Calculated properties

We ran DFT-r2SCAN on Lu2AgSn (Fm-3m) (on the lattice of Y2AgSn) and found that its intrinsic resistivity at 300 K is 69.6 micro-ohm cm. We ran DFT-r2SCAN on NiCu$_{2}$Sn$_{4}$ (C2/m, no. 12) and found that its atomic volume is 18.9 Å³ per atom. We ran DFT (LDA) on Sr$_{2}$TlInBrCl$_{5}$ (P1, no. 1) (remark: doubtful: it includes the strain energy of another functional's geometry) and found that its formation energy is -1.91 eV/atom. When Cs2RbIrO6 (Fm-3m) is calculated with BLYP (remark: doubtful: it includes the strain energy of another functional's geometry), the formation energy is -1.09 eV/atom. When AgCd$_{2}$BO$_{4}$ (I-42m, no. 121) is calculated with DFT-HSE06, the calculated direct gap E$_{g}$,dir is 2.127 eV. When CaGeF$_{4}$ (Amm2, no. 38) is calculated with DFT-PBEsol, the electron effective mass m* is 0.57 m_e. We ran MACE-MPA-0 (machine-learned potential) on Rh3Si2 (C2/m) and found that its atomic volume is 14.1 Å³ per atom. When MoSiC2 (R3m) is calculated with DFT-PBEsol, the bulk modulus B is 224 GPa. When RbLiSe (P4/nmm, no. 129) is calculated with PET-OMat-S (machine-learned potential), the atomic volume is 27.2 Å³ per atom. When Nb$_{3}$CN$_{2}$ (Amm2, no. 38) is calculated with RPA@r²SCAN, the formation energy is -0.88 eV/atom. When Hf$_{2}$B$_{3}$C (Imm2, no. 44) is calculated with DFT-HSE06, the atomic volume is 9.6 Å³ per atom. When magnesium hexafluorotitanate (MgTiF$_{6}$) (R-3, no. 148) is calculated with DFT-HSE06 (remark: doubtful), the calculated direct gap E$_{g}$,dir is 6.937 eV. We ran DFT-r2SCAN on GaAlN2 (Pmmn) (at 4 GPa) (remark: without LO-TO splitting) and found that its maximum zone-center phonon frequency (no LO-TO splitting) is 720 cm^-1. When LiH2N (P-421m) is calculated with DFT (LDA), the atomic volume is 6.7 Å³ per atom. Experiment gives LiH2N (I-4) a volume of 8.15 Å³/atom (diffraction). We ran r²SCAN+D3(BJ) on KPtO$_{6}$I (P312, no. 149) ((11-20)-plane biaxial strain: +1.5%) and found that its average electronic part of the relative permittivity is 3.767 and its direction-averaged n(0) is 1.941. When Fe$_{5}$S$_{4}$ (I4/m, no. 87) is calculated with PBEsol+SOC, the net spin moment is 1.52 Bohr magnetons per atom. We ran AM05 on MgNi$_{2}$Al (P4/mmm, no. 123) (+2.25% [110] uniaxial strain, lateral dimensions fixed) (remark: without LO-TO splitting) and found that its maximum zone-center phonon frequency (no LO-TO splitting) is 322 cm^-1. We ran DFT-r2SCAN on Ba$_{2}$AgAu$_{4}$Bi$_{3}$ (P-4m2, no. 115) and found that its atomic volume is 27.9 Å³ per atom. We ran HLE17 on ordered Sc$_{0.5}$In$_{0.5}$N (Pmmn, no. 59) (remark: doubtful) and found that its hole effective mass (harmonic mean over directions) is 0.697 m_e. When Zr$_{2}$AgCu (P4/mmm, no. 123) is calculated with DFT-r2SCAN, the density of states N(E) averaged over approximately E$_{F}$ ± 0.2 eV is 0.991 states/eV per atom and the average Fermi velocity is 4.274 10⁵ m/s. We ran r²SCAN+rVV10 on CuZnSb (Cmcm, no. 63) and found that its frequency of the lowest Γ-point optical mode (negative values denote imaginary frequencies) is 53.90 cm^-1. When Zn$_{6}$S$_{5}$Te (P3m1, no. 156) is calculated with PET-OMat-S (machine-learned potential), the atomic volume is 21.6 Å³ per atom. We ran HSE12 on ordered Fr$_{3}$OI$_{0.5}$Br$_{0.5}$ (P-6m2, no. 187) and found that its calculated energy band gap is 2.68 eV. We ran DFT-r2SCAN on SrCuSi (P4/nmm) and found that its basal-plane ρ$_{e}$-ph at room temperature is 18.10 micro-ohm cm, its phonon-limited resistivity along the c axis at room temperature is 187.0 micro-ohm cm, its EPC constant λ is 0.363 and its electronic mean free path at room temperature is 7.180 nm.